{"compound": "titanium(IV) oxide", "space_group": "Pnma", "system": "sheared by +1.5% between the [100] and [001] axes", "method": "DFT-PBEsol", "remark": "without LO-TO splitting", "top optical phonon [cm-1]": 1003, "expt.": "unstrained TiO2 (rutile, P42/mnm): highest zone-centre phonon 826 cm⁻¹ (Raman)"}